Task: estimate the r2SCAN result for Gd5As2O10F in P1.
Answer: volume 15.0 Å³ per atom

Q: What does r2SCAN give for Pt4Ni2Mo3 in #12?
A: The volume is 14.2 Å³ per atom.

Q: What does r2SCAN give for IrMg5Y in #63?
A: The volume is 21.7 Å³ per atom.

Task: estimate the r2SCAN result for AgHf2Sc2 in #139.
Answer: volume 21.9 Å³ per atom

Task: estimate the r²SCAN+U result for Mn3Ba5O12Cl apatite.
Answer: volume 17.6 Å³ per atom

Q: What does r²SCAN+rVV10 give for ZrPbK2Te4 in #10?
A: The volume is 34.7 Å³ per atom.

Q: What does r2SCAN give for RhRuScGe in #216?
A: The volume is 14.6 Å³ per atom.

Task: estimate the r2SCAN result for Y5Ir2Bi in I4/mcm.
Answer: volume 26.1 Å³ per atom

Q: What does r2SCAN give for Zn2ZrMg in #123?
A: The volume is 17.8 Å³ per atom.

Q: What does r2SCAN give for Ga3In2NiY3 in #189?
A: The volume is 21.2 Å³ per atom.

Q: What does r²SCAN+rVV10 give for AlScPo3 in #40?
A: The volume is 35.7 Å³ per atom.

Q: What does r²SCAN+rVV10 give for HgNdCsTe3 in #63?
A: The volume is 37.9 Å³ per atom.

Q: What does r2SCAN give for Al2Ni8P in #71?
A: The volume is 11.2 Å³ per atom.

Q: What does r²SCAN+rVV10 give for BiYb2K2Sb in #99?
A: The volume is 38.2 Å³ per atom.

Q: What does r2SCAN give for SnPtPdSr in #160?
A: The volume is 24.0 Å³ per atom.

Task: estimate the r2SCAN result for Ag5AuSn2 in Pbam.
Answer: volume 18.9 Å³ per atom

Task: estimate the r2SCAN result for PdLuLiSi in #216.
Answer: volume 15.9 Å³ per atom

Task: estimate the r2SCAN result for In3PtPdSc3 in #174.
Answer: volume 20.3 Å³ per atom

Q: What does r2SCAN give for Zn3TiMg2 in #123?
A: The volume is 16.5 Å³ per atom.

Task: estimate the r2SCAN result for CuIr4Sc5 in #123.
Answer: volume 16.7 Å³ per atom

Task: estimate the r2SCAN result for Ni2RhSb6 in P-31m.
Answer: volume 21.5 Å³ per atom

Q: What does r2SCAN give for ZnYCa2 in #99?
A: The volume is 31.7 Å³ per atom.

Task: estimate the r2SCAN result for ZrAl2Er2Ba5O13 in #194.
Answer: volume 16.6 Å³ per atom
When it is measured, the volume is 16.42 Å³/atom (diffraction).

Q: What does r2SCAN give for full-Heusler BiPd2Y?
A: The volume is 20.5 Å³ per atom.